Computed values

We ran PET-OMAD-S (machine-learned potential) on the (11-20) facet of hexagonal titanium niobium aluminum carbide (TiNb4AlC2) (P-6m2) (4.6 Å film) and found that its E_surf is 2.63 J/m2.

We ran DFT (PBE) on rhombohedral scandium aluminum bismuth oxide (ScAl2BiO6) (R3) and found that its mean atomic volume is 10.8 A^3/atom.

When wolframite-type MgWO4 (001) (P2/c) (7.5 Å film) is calculated with DFT (PBEsol), the ionization potential is 6.71 eV.

As measured, undoped SnSe2 (1T layered hexagonal (trigonal), P-3m1) has a band gap of 1.0 eV (optical absorption). We ran PBE+D3 on substitutional Al on the Sn site in CdI2-type SnSe2 (1 in 9) and found that its theoretical largest energy gap near the Fermi level is 0.395 eV and its theoretical energy separation between the highest filled and lowest empty states is 0.000 eV.

When a sheet of Sn5GeSi6P12 is calculated with DFT (PBEsol) (remark: doubtful), the CBM depth below vacuum is 4.31 eV.

We ran WC on orthorhombic ordered Ga0.5Al0.5As (Pmc2_1) and found that its formation energy from the elements is -0.39 eV atom⁻¹.

When the (100) surface of Zn2BVAs4 (I-4) (5.3 Å film) is calculated with PW91, the theoretical smallest direct gap is 0.398 eV.

When a neutral Ga-on-Sc antisite in ScCu2GaO4 (P-3m1) (32-atom cell) is calculated with hybrid DFT (HSE06), the theoretical largest energy gap near the Fermi level is 2.503 eV and the theoretical energy separation between the highest filled and lowest empty states is 2.503 eV.

We ran DFT (PBE) on the (110) surface of HfTi2N3 (I4/mmm) (6.5 Å film) and found that its mean NN distance is 2.082 Å, its height difference between the highest and lowest nuclei in the film is 4.584 Å and its shortest interatomic contact is 1.995 Å.

When LaTiO3 (R-3c) is calculated with DFT (PBEsol), the formation energy from the elements is -3.35 eV atom⁻¹.

We ran vdW-DF-cx on the (110) surface of NbRu2Al (Fm-3m) (6.4 Å film) (remark: doubtful: it includes the strain energy of another functional's geometry) and found that its E_surf is 3.02 J/m2.

When the (010) surface of HfTiO4 (Pc) (10.5 Å film) is calculated with hybrid DFT (HSE06), the CBM depth below vacuum is 4.10 eV.